zinc blende AlN doped with 25% Y on the cation sites, σ = 0, single SQS configuration, Al₃₆Y₁₂N₄₈ by PBEsol (remark: not checked against measurements) => lattice parameter a 4.584 Å
Heusler Ni₂CuSb by r2SCAN (remark: the lattice has imaginary phonons at 295 K in one or more functionals) => lattice parameter a 5.924 Å
Mg-Zr co-doped h-BN-like AlN (25% Mg, 25% Zr of cation sites), constrained to be planar, σ = 0, single SQS configuration, Al₂₄Mg₁₂Zr₁₂N₄₈ by r2SCAN (remark: not checked against measurements) => lattice parameter a 3.495 Å, unit-cell parameter c 4.365 Å
Ca-Si co-doped h-BN-like AlN (8.33% Ca, 8.33% Si of cation sites), constrained to be planar, in-plane cell vectors of the wurtzite phase's (0001) plane scaled by -2% biaxial strain, one special quasi-random Al₄₀Ca₄Si₄N₄₈ cell by r2SCAN (remark: not checked against measurements) => lattice parameter a 3.082 Å, unit-cell parameter c 4.745 Å
wurtzite AlN with Zn on 16.7% of the cation sites and Zr on 16.7% of the cation sites, (0001) film at -2% biaxial strain, one quasi-random Al32Zn8Zr8N48 cell by r²SCAN+rVV10 (remark: not checked against measurements) => lattice parameter a 3.156 Å, unit-cell parameter c 5.150 Å
Ruddlesden-Popper phase Sr₂TiO₄, I4/mmm, zero stress, ideal RP cell axes, a ≤ b by r²SCAN+rVV10 => lattice parameter a 3.876 Å, cell length b 3.876 Å, c-axis length 12.556 Å, cell volume per formula unit 94.31 Å^3
zinc blende GaN doped with 8.33% Sb on the cation sites, σ = 0, single SQS configuration, Ga₄₄Sb₄N₄₈ by r²SCAN+rVV10 (remark: not checked against measurements) => lattice parameter a 4.543 Å
Y-substituted wurtzite GaN (8.33% cation-site substitution), (0001) thin film under +3% biaxial strain, one quasirandom Ga₄₄Y₄N₄₈ supercell by LDA (remark: not checked against measurements) => lattice parameter a 3.302 Å, unit-cell parameter c 5.071 Å
MgO in the rock-salt structure with Be occupying 4 of the 16 Mg sites in the cell, one quasi-random cell, (111) film clamped to the lattice of TiN, space group P1, pseudocubic axes a ≤ b ≤ c by r²SCAN+rVV10 (remark: not checked against measurements; for one orientation of the dopants) => lattice parameter a 4.181 Å, cell length b 4.193 Å, c-axis length 4.215 Å, cell volume per formula unit 18.44 Å^3, largest deviation of α, β or γ from 90° 2.4 degrees
Ni2NbAl (space group Fm-3m) by r2SCAN (remark: the lattice has imaginary phonons at 295 K in one or more functionals) => lattice parameter a 5.9484 Å [lab value: a = 5.976 Å (experimental value quoted from da Rocha et al.)]
L12 ScPd₃ by PBEsol => lattice parameter a 3.9422 Å [lab value: a = 3.958 Å (diffraction)]
CaTiO₃ in the perovskite structure with 2 La and 2 Ga substituting for Ca and Ti, respectively, per 8 f.u., single SQS, zero stress, space group Pm, pseudocubic axes a ≤ b ≤ c by r²SCAN+rVV10 (remark: not checked against measurements) => lattice parameter a 3.829 Å, cell length b 3.837 Å, c-axis length 3.841 Å, cell volume per formula unit 56.41 Å^3
layered hexagonal (held flat) GaN with Mg on 4.17% of the cation sites and Zr on 4.17% of the cation sites, stress-free, one quasi-random Ga44Mg2Zr2N48 cell by PBEsol (remark: not checked against measurements) => lattice parameter a 3.337 Å, unit-cell parameter c 4.695 Å
La-substituted wurtzite Al₀.₇₅Sc₀.₂₅N (16.7% cation-site substitution), (0001) thin film under -3% biaxial strain, one quasirandom Al₂₈Sc₁₂La₈N₄₈ supercell by r²SCAN+rVV10 (remark: not checked against measurements) => lattice parameter a 3.263 Å, unit-cell parameter c 5.363 Å
cubic NiP₂ (space group Pa-3) by r2SCAN => lattice parameter a 5.441 Å [lab value: a = 5.483 Å (pyrite, 298 K)]
wurtzite GaN with Mg on 8.33% of the cation sites and O on 8.33% of the anion sites, stress-free, one quasi-random Ga44Mg4N44O4 cell by PBEsol (remark: not checked against measurements) => lattice parameter a 3.195 Å, unit-cell parameter c 5.192 Å